When the (100) surface plane of Hg2AgBSe4 (I-4) (slab thickness = 14.4 Å) is calculated with DFT (r2SCAN), the surface energy is 0.41 J/m2.
When the (0001) surface plane of Cu3Ni2Mg (R-3m) (slab thickness = 18.8 Å) is calculated with MACE-MPA-0 (machine-learned potential), the surface energy is 1.03 J/m2.
We ran OFR2 on a neutral Ag vacancy in AgCuPS4 (I-4) (35-atom cell, from the pure elements) (remark: doubtful: it includes the strain energy of another functional's geometry) and found that its formation energy is 1.08 eV.
We ran LDA+U on Bi_Te in MnTe (I-4m2) (1 of 16 replaced) (remark: doubtful) and found that its net spin moment of the cell is 0.115 μB and its largest spin moment on one atom is 4.433 μB.
We ran DFT (r2SCAN) on the (100) surface plane of Ir5Ti (Cmmm) (slab thickness = 7.6 Å) and found that its density of states within about 0.2 eV of the Fermi level is 1.089 states/eV per atom.
We ran hybrid DFT (HSE06) on As substituting for Te (next to 3 Cd and 1 Mg) in Mg3Cd3S4Te2 (P3m1) (1 in 8) (remark: doubtful: it includes the strain energy of another functional's geometry) and found that its substitution energy is 1.35 eV.
We ran TASK on Cu_In in NbInO4 (P2/c) (25% Cu doping) and found that its net spin moment of the cell is 2 μB and its largest spin moment on one atom is 0.995 μB.
When the (11-20) surface plane of GeSi5C2 (P3m1) (slab thickness = 5.0 Å) is calculated with DFT (r2SCAN), the work function is 5.27 eV.
When a neutral Mo-on-Cu antisite in Cu6MoO8 (Pm-3) (30-atom cell) is calculated with DFT-PBEsol, the density of states within about 0.4 eV of the Fermi level is 0.537 states/eV per atom, the spin polarisation near the Fermi level is 7.37 %, the net spin moment of the cell is 3.413 μB and the largest spin moment on one atom is 1.088 μB.
When Sb substituting for Pd in PdIn (Pm-3m) (1 in 16) is calculated with DFT-PBEsol, the density of states within about 0.4 eV of the Fermi level is 0.336 states/eV per atom.
Experiment gives VLaO4 (P21/c) a volume of 13.90 Å³/atom (293 K, diffraction). When VLaO4 (P4/nbm) is calculated with DFT (r2SCAN), the volume is 13.4 Å³/atom.
We ran DFT (r2SCAN) on the (100) surface plane of In2CuAgTe4 (I-42m) (slab thickness = 6.3 Å) and found that its electron affinity is 4.41 eV.